Computed values

| Crystal | Symmetry | System | Theory | Volume [Å³ per atom] | experiment |
|---|---|---|---|---|---|
| tetragonal BeZnSeTe | I-4m2 | - | PET-OMAD-S (machine-learned potential) | 22 | - |
| VCo3 | Pm-3m | +2% biaxial strain in the (111) plane | r2SCAN meta-GGA | 11 | unstrained VCo3 (P6/mmm): volume 11.21 Å³/atom (diffraction) |
| monoclinic BiSbTe3 | C2/m | - | DFT (PBEsol) | 32 | - |
| Ca2Pt2Al | Immm | -0.75% uniaxial strain along [001] | r2SCAN meta-GGA | 21 | - |
| monoclinic Co2Ag3Al2 | C2/m | -0.8% biaxial strain in the (001) plane | r2SCAN meta-GGA | 14 | - |
| A15 V3Au | - | -1% uniaxial strain along [110] | r2SCAN meta-GGA | 14 | unstrained V3Au (Pm-3m): volume 15.57 Å³/atom (diffraction) |
| tetragonal Au3Cu | I4/mmm | - | MACE-MPA-0 (machine-learned potential) | 17 | Au3Cu (Pm-3m): volume 15.76 Å³/atom (diffraction) |
| rhombohedral Cd3Al2Se6 | R3 | - | DFT (PBEsol) | 27 | - |